Computed values

Q: What does PBEsol give for a (010)-oriented film of platinum silicide (PtSi) (about 7 Å thick, with Ti for the outermost Pt)?
A: The density of states within about 0.2 eV of the Fermi energy is 0.730 states/eV per atom and the largest local magnetic moment (spin contribution) is 0.000 μ_B.

Q: What does PBE+D3(BJ) give for trigonal ZrSeTe in P3m1?
A: The atomic volume is 26.5 Å^3/atom.

Q: What does SevenNet-l3i5 (machine-learned potential) give for tetragonal Ni2MnGa in I4/mmm?
A: The atomic volume is 12.1 Å^3/atom.

Task: estimate the PBE+D3(BJ) result for a 2D sheet of monoclinic Bi2Sb4Te9 in C2/m (1 layer).
Answer: average nearest-neighbor distance ⟨dNN⟩ 3.026 angstrom, out-of-plane distance between the outermost atoms 7.536 angstrom, unit cell dimension a 4.270 angstrom and lattice constant b 22.25 angstrom

Q: What does PBEsol give for hexagonal TaVN2 in P-6m2?
A: The unit cell dimension a is 2.840 angstrom and the lattice constant c is 5.494 angstrom.

Q: What does PBEsol give for rhombohedral InGaSbP in R3m (remark: doubtful: it includes the strain energy of another functional's geometry)?
A: The mixing energy relative to InGaP2 and InGaSb2 in the R3m structure is 120.9 meV/atom.

Task: estimate the HSE06@PBE result for a neutral O vacancy (VO) (next to 3 Ga) in rhombohedral IGZO (InGaZnO4) in R3m (28-atom cell).
Answer: calculated largest energy gap near the Fermi level 2.191 eV and calculated E_LUMO − E_HOMO 2.191 eV
Measurements on undoped InGaZnO4 (R-3m) find a band gap of 3.27 eV (powder, optical gap).

Q: What does PBE give for a neutral C vacancy (VC) (site 1 of 2) in orthorhombic TaNb2C3 in Immm (30-atom cell, from the pure elements)?
A: The formation energy E_f is 0.27 eV.

Q: What does PBE give for the (110) surface of PtCuO2 in Pmna (8.2 Å film)?
A: The electron work function is 5.08 eV.

Task: estimate the RPBE result for the (001) monoclinic Al4SiO8 surface in C2/m (14.8 Å film).
Answer: CBM depth below vacuum 3.69 eV

Q: What does LDA give for Al substituting for Si (site 4 of 5) in Sn3Si5 in P1 (1 in 20)?
A: The density of states within about 0.4 eV of the Fermi energy is 0.148 states/eV per atom.

Q: What does r²SCAN give for trigonal tellurium in P3121?
A: The atomic volume is 36.2 Å^3/atom.
Experimentally, it has a volume of 33.94 Å³/atom (diffraction).